[GFN1-xTB (tight binding)] PbSi5N8 (Pm, #6): calculated Eg = 2.1 eV
[DFT-r2SCAN] VS2, two-dimensional crystal (remark: doubtful: so small a gap may close between the k-points): calculated Eg = 0.1 eV
[DFT-PBEsol] La2MoO6 (P-31m, #162): calculated Eg = 1.7 eV; vs observed: La2MoO6 (I-42m): band gap 3.65 eV (powder, absorption edge from reflection spectrum)
[AM05] NaNbWO6 (Imma, #74): calculated Eg = 2.8 eV
[DFT-r2SCAN] TaReSi (Ima2): calculated Eg = 0.0 eV; vs observed: band gap 0 eV (a metal, no gap)
[DFT (LDA)] 1T-HfSe2 (P-3m1) (remark: doubtful: the gap is so narrow that the bands may be crossed or inverted): calculated Eg = 0.0 eV; vs observed: band gap 1.13 eV
[GW (G₀W₀@PBE)] GaN: calculated Eg = 2.6 eV; vs observed: band gap 3.39 eV (bulk)
[PBE0@PBE] α-SnSe (Pnma), -2.4% biaxial strain in the (100) plane (remark: doubtful: the k-points may have missed a band edge, or a crossing of bands): calculated Eg = 1.2 eV; vs observed: unstrained SnSe (orthorhombic GeS type, Pnma): band gap 0.9 eV
[HSE06+D3(BJ)-ATM] Sb2TaNbS8, sheet, -1% biaxial strain in its plane: calculated Eg = 0.0 eV
[LAK] YScN2 (P4/mmm): calculated Eg = 0.7 eV
[WC] TiV2NbSi4 (Pmm2, #25): calculated Eg = 0.0 eV
[PBEsol+SOC] Ge, external pressure of 1.5 GPa: calculated Eg = 0.2 eV
[DFT-HSE06] AgCoO2 (R-3m): calculated Eg = 2.7 eV
[HSE06@PBE] CaH4ZnO4, two-dimensional crystal, under an in-plane biaxial strain of +0.5%: calculated Eg = 4.7 eV
[DFT-PBE] TiNiGe2Si2 (C2), at 20 GPa: calculated Eg = 0.0 eV
[DFT-PBEsol] TlCu4Se3 (P4/mmm, #123), under uniaxial strain of -1% in the [001] direction: calculated Eg = 0.0 eV
[DFT-PBEsol] Ta3WC2N2 (Cm, #8), -1.2% (100) biaxial strain: calculated Eg = 0.0 eV
[HSE06@PBE] ordered Ga1.5Al0.5O3 (Cm, #8): calculated Eg = 4.5 eV; vs observed: Ga1.5Al0.5O3 (alloy, monoclinic beta, C2/m): band gap 5.15 eV (film, XPS energy loss onset)
[HSE06@PBE] La2LuAl3O9 (Cmmm, #65): calculated Eg = 5.0 eV
[DFT-HSE06] GaAl2Sb2As (P3m1, #156): calculated Eg = 0.6 eV
[HSEsol] CdHgSSe (R3m, #160), under uniaxial strain of +0.8% in the [0001] direction: calculated Eg = 0.7 eV
[DFT-PBE] Cs2CuSbF6 (P4/mmm, #123), external pressure of 10 GPa: calculated Eg = 0.0 eV
[DFT-r2SCAN] ZrMoN2 (P3m1, #156): calculated Eg = 0.0 eV
[DFT-PBEsol] SnSi3C4 (P-43m), -3.6% uniaxial strain along [111]: calculated Eg = 1.5 eV